Calculated properties

DFT (PBEsol) gives Yb2RbTlS2Se2 (space group R3m) (-3.6% biaxial strain in the (0001) plane) a volume per atom of 25.3 Å3/atom.
DFT (PBEsol) gives antiperovskite Sc3BPb a volume per atom of 19.9 Å3/atom. Measurements on it find a volume of 19.75 Å³/atom (diffraction).
EAM (force field) predicts that WCo3PtNi3 (space group P-4m2) (+2% strain applied along the [110] axis) (remark: doubtful) has a volume per atom of 11.9 Å3/atom.
rigid-ion Morse (force field) gives ordered Sn0.25Si0.75O2 (space group Cmmm) (Cmm2-ordered) a volume per atom of 9.2 Å3/atom.
PET-OMat-S+D3(BJ) (machine-learned potential) predicts that ordered SnS1.5Se0.5 (space group P3m1) has a volume per atom of 23.5 Å3/atom.
DFT (PBEsol) gives Mg2CdHg3O6 (space group R3) a volume per atom of 15.1 Å3/atom.
DFT (PBEsol) predicts that Li6Cl5I (space group Cmmm) has a volume per atom of 18.2 Å3/atom.
vdW-DF-C09 predicts that TlLaMoO5 (space group P4/nmm) (under 3 GPa pressure) has a volume per atom of 15.7 Å3/atom.
revPBE+D3(BJ) predicts that orthorhombic tridymite (SiO2) (space group C222_1) has a volume per atom of 13.1 Å3/atom. Experiment gives SiO2 (C2221) a volume of 15.08 Å³/atom (diffraction).
DFT (PBE) predicts that LaAg2 (space group P6/mmm) has a volume per atom of 25.0 Å3/atom.
DFT (PBEsol) predicts that Li2NbBiO6 (space group R3) (-2% isotropic strain within the (0001) plane) has a volume per atom of 11.4 Å3/atom.
MACE-MPA-0 (machine-learned potential) gives KLuSn2O6 (space group P4/mmm) a volume per atom of 13.3 Å3/atom.